1. hexagonal NaAg3SeS (space group P-6m2, #187): DFT-r2SCAN volume 22.3 Å³/atom
2. hexagonal K3HgCd2Sb3 (space group P-62m, #189): HSEsol volume 34.4 Å³/atom
3. orthorhombic PdGeF8 (space group Imm2, #44): DFT-r2SCAN volume 11.8 Å³/atom
4. tetragonal MgCo2AlSe4 (space group I-4, #82): DFT-r2SCAN volume 22.8 Å³/atom
5. orthorhombic Sb (space group Cccm, #66): r²SCAN+rVV10 volume 31.7 Å³/atom; vs expt.: Sb (R-3m): volume = 29.96 Å³/atom (4 K, diffraction)
6. tetragonal TlGaCl4 (space group I4_1/a, #88): DFT-PBE volume 32.3 Å³/atom
7. ZnCN2 (space group P63/mmc): r²SCAN+D4 volume 10.5 Å³/atom; vs expt.: ZnCN2 (I-42d): volume = 13.16 Å³/atom (293 K, diffraction)
8. cubic Laves phase CaRh2: DFT-PBE volume 18.0 Å³/atom
9. orthorhombic K2NaAlP2 (space group Ibam, #72): DFT-r2SCAN volume 25.2 Å³/atom
10. orthorhombic Os4Be2Si3 (space group Cmmm, #65): DFT (LDA) volume 11.6 Å³/atom
11. orthorhombic LiScTiO4 (space group Imma, #74): r²SCAN+U volume 11.3 Å³/atom
12. tetragonal Cs2AlHF4 (space group P4/mmm, #123): DFT-r2SCAN volume 20.7 Å³/atom
13. tetragonal LaPtZnSi2 (space group I4mm, #107): DFT-r2SCAN volume 18.8 Å³/atom
14. Rb2PtS5 (space group P21/m): r²SCAN+rVV10 volume 24.7 Å³/atom
15. RhBi3 (space group Pnma): DFT-r2SCAN volume 25.7 Å³/atom
16. orthorhombic SiO2 (space group Ima2, #46): r²SCAN0 volume 15.4 Å³/atom; vs expt.: SiO2 (P3221): volume = 12.56 Å³/atom (diffraction)